Computed values

r²SCAN gives wurtzite GaAs (space group P63mc) a length of lattice vector a of 3.994 Å, a unit cell dimension c of 6.587 Å, a theoretical density of 5.280 g cm⁻³, an average nearest-neighbour interatomic distance of 2.451 Å and a mean nearest-neighbour (NN) distance of arsenic for a coordination number of 4 of 2.454 Å. Measurements on it find a = 3.989, c = 6.564 Å (powder). Measurements on GaAs (cubic, F-43m) find a density of 5.31 g/cm³ (298 K). HSE06@PBE gives the (11-20) surface of HgZnS2 (space group P3m1) (5.9 Å film) a computed band gap of 2.80 eV.